Computed values

At the PET-MAD-S 1.6 (machine-learned potential) level, BeCdSeTe (P3m1) shows an elastic stiffness coefficient c44 of 20.21 GPa, a ν (Hill average) of 0.293, a vL (polycrystal) of 3.970 km/s, an aggregate shear-wave velocity VS of 2.147 km/s and a Debye temperature (elastic) of 242.1 K.
According to LDA, FeNiSi2 (P21) has a mean atomic volume of 10.5 Å³/atom.
According to PBEsol, a nanosheet of W2SSe3 (uniaxially strained in-plane by +1%, normal to a shortest lattice vector) (remark: doubtful) has a CBM depth below vacuum of 3.55 eV.
At the r2SCAN+rVV10 level, Pd3Bi2AlI2 (I-4m2) (at 4.5 GPa) shows a density of states within about 0.2 eV of the Fermi energy of 0.310 states/eV per atom.
At the HSE06@PBE level, Mg2PBr (R-3m) shows a calculated Eg^dir of 2.193 eV.
At the PET-OMat-S (machine-learned potential) level, SnSi3 (P-4m2) ((001) in-plane biaxial strain of -3%) (remark: without LO-TO splitting) shows a highest-frequency Γ mode without LO–TO splitting of 466 1/cm.
At the PET-MAD-S 1.6 (machine-learned potential) level, osmium diselenide (Pnnm) shows a B0 of 166 GPa.
At the PBE level, tungsten(VI) oxide (Cmcm) (+1.2% uniaxial deformation along [001]) (remark: doubtful) shows a directional harmonic mean hole mass ⟨1/mh*⟩⁻¹ of 1.683 m_e.
At the PBE+D3(BJ) level, GeSiC2 (P-6m2) (remark: without LO-TO splitting) shows a highest-frequency Γ mode without LO–TO splitting of 920 1/cm.
According to PBEsol, GaZnNi8La2 (P-6m2) has a density of 8.508 g/cc, a mean NN distance of 2.495 angstrom, a length of lattice vector a of 5.077 angstrom, a unit cell dimension c of 7.716 angstrom and a mean distance d_avg of the 6 nearest atoms from the Zn site of 2.448 angstrom.
At the MACE-MPA-0 (machine-learned potential) level, TaMn6Al3As3 (P-6m2) shows a mean atomic volume of 14.1 Å³/atom.
According to rev-vdW-DF2, TiNbHf2Si4 (Pm) has a density of states within about 0.2 eV of the Fermi energy of 0.419 states/eV per atom.
According to PET-OMat-S (machine-learned potential), IrRuW2O8 (Cmm2) has a frequency of the lowest Γ-point optical mode (negative values denote imaginary frequencies) of 152.8 1/cm.
According to PET-OMat-S (machine-learned potential), GaInHgSe4 (Aem2) has a frequency of the lowest Γ-point optical mode (negative values denote imaginary frequencies) of 21.08 1/cm.
At the LDA level, rock-salt cadmium oxide (remark: doubtful) shows a density of states within about 0.4 eV of the Fermi energy of 0.054 states/eV per atom.
At the PET-OMat-S (machine-learned potential) level, tetramanganese nitride (Pm-3m) ((111) in-plane biaxial strain of -1.2%) shows a mean atomic volume of 10.4 Å³/atom. In the lab, unstrained Mn4N (Pm-3m) shows a volume of 11.57 Å³/atom (diffraction).